crystal  space group  case  theory  remark  result  experiment
barium neodymium cobalt oxide (BaNd$_{2}$CoO$_{5}$)  Immm, no. 71  (100) surface, 3.7 Å thick layer  PBEsol+U  -  max. atomic spin moment m$_{s}$ 2.827 μB  -
Y4CN  Imma  -  r2SCAN+rVV10+SOC  doubtful: it includes the strain energy of another functional's geometry  enthalpy of formation -0.89 eV atom⁻¹  -
CuAl4  R-3m  (10-11) surface, 4.9 Å film  GGA-PBEsol  -  WF 4.30 eV  -
Ta4CoAl  P4/mcc  neutral O interstitial, 24-atom cell, from the pure elements  HSE06 hybrid DFT  doubtful: it includes the strain energy of another functional's geometry  defect formation enthalpy ΔH$_{f}$ -2.47 eV  -
Na2AgPO4  I-42m  (100) surface, 4.8 Å film  r2SCAN meta-GGA  -  computed lowest direct bandgap 3.440 eV  -
calcium silver rhodium hydride (CaAgRhH$_{6}$)  F$\bar{4}$3m, no. 216  neutral silver vacancy, 72-site supercell, all Δμ = 0 relative to the elemental phases  GGA-PBEsol  -  defect formation enthalpy ΔH$_{f}$ 1.85 eV  -
calcium scandium selenide (CaScSe$_{2}$)  P4/nmm, no. 129  (100) surface, 7.9 Å thick layer  vdW-DF-cx  -  electronic density of states near the Fermi level (within about 0.2 eV) 0.425 states/eV per atom  -
gallium tin telluride (Ga$_{2}$SnTe)  I$\bar{4}$2d, no. 122  -  PBEsol+D3(BJ)  doubtful: it includes the strain energy of another functional's geometry  enthalpy of formation -0.07 eV atom⁻¹  -
Nb4CoRu3Al2  C2  -  HSE06 hybrid DFT  -  computed E$_{g}$ 0.00 eV  -
AGS  Pmn2$_{1}$, no. 31  -  HSE06 hybrid DFT  -  a-axis lattice constant 3.875 angstrom; lattice constant b 8.098 angstrom; cell length c 5.621 angstrom; volumetric mass density 4.550 g/cm3; average nearest-neighbour interatomic distance 2.295 angstrom; shortest interatomic distance d$_{min}$ 2.159 angstrom  AgGaS2 (chalcopyrite, I-42d): density = 4.72 g/cm³ (X-ray)
copper silicide (Cu$_{3}$Si$_{2}$)  R$\bar{3}$m, no. 166  (10$\bar{1}$1) surface, 6.9 Å thick layer  HSE06 hybrid DFT  -  WF 4.37 eV  -
yttrium cobalt aluminum silicide (Y$_{3}$CoAl$_{3}$Si$_{2}$)  P31m, no. 157  -  HSE06 hybrid DFT  -  electronic density of states near the Fermi level (within about 0.4 eV) 0.206 states/eV per atom  -
monoclinic scandium oxide fluoride  P2$_{1}$/c, no. 14  -  DFT-LDA  -  computed lowest direct bandgap 4.538 eV  -
titanium niobium germanide (TiNb$_{5}$Ge$_{3}$)  R3, no. 146  -  r2SCAN meta-GGA  -  enthalpy of formation -0.06 eV atom⁻¹  -
intermetallic Mg$_{3}$Zr$_{4}$(101) surface  I4/mmm, no. 139  9.1 Å thick layer  DFT-LDA  -  WF 3.68 eV  -
ZrCo2P2  P-3m1  (11-20) surface, 3.6 Å film  r2SCAN meta-GGA  -  WF 4.37 eV  -
SrCa6Mg2  P4/mmm  Y substituting for Ca (site 2 of 3), 1 in 24  optPBE-vdW  doubtful: it includes the strain energy of another functional's geometry  energy of substitution 0.40 eV  -
Hf₃AuN (hafnium gold nitride)  Pm3̄m, cubic  neutral Au-site vacancy (V_Au), pure-element reservoirs, 40-atom supercell  MACE-MPA-0 (machine-learned potential)  -  defect formation enthalpy ΔH$_{f}$ 4.01 eV  -
WSnS4  P-3m1  neutral S-on-W antisite, 48-atom cell  r2SCAN+D3(BJ)  doubtful: the moment doesn't fit the electron count, so bands are partly filled on this k-mesh  computed HOMO-LUMO energy gap ΔE$_{HL}$ 0.000 eV  -
AsC$_{2}$Hf$_{4}$Te  P$\bar{6}$m2, no. 187  -  SevenNet-l3i5 (machine-learned potential)  -  bulk modulus K 167 GPa  -
magnesium manganese chloride (Mg$_{2}$MnCl$_{6}$)  C2/m, no. 12  two-dimensional crystal, layer count 1  r2SCAN meta-GGA  -  m$_{h}$* (harmonic average over directions) 1.591 m0; max. atomic spin moment m$_{s}$ 4.564 μB  -
bct elemental silicon  I4/mmm, no. 139  -  r2SCAN meta-GGA  -  cell volume per atom 21.2 A^3/atom  Si (Fd-3m): volume = 20.02 Å³/atom (298 K, diffraction)
RbLi₂BiCl₆  R3̄  -  r2SCAN meta-GGA  -  cell volume per atom 30.2 A^3/atom  -
Ag$_{2}$GeTe$_{3}$(010) surface  Cc, no. 9  6.7 Å thick layer  HSEsol+SOC  -  computed lowest direct bandgap 0.845 eV  -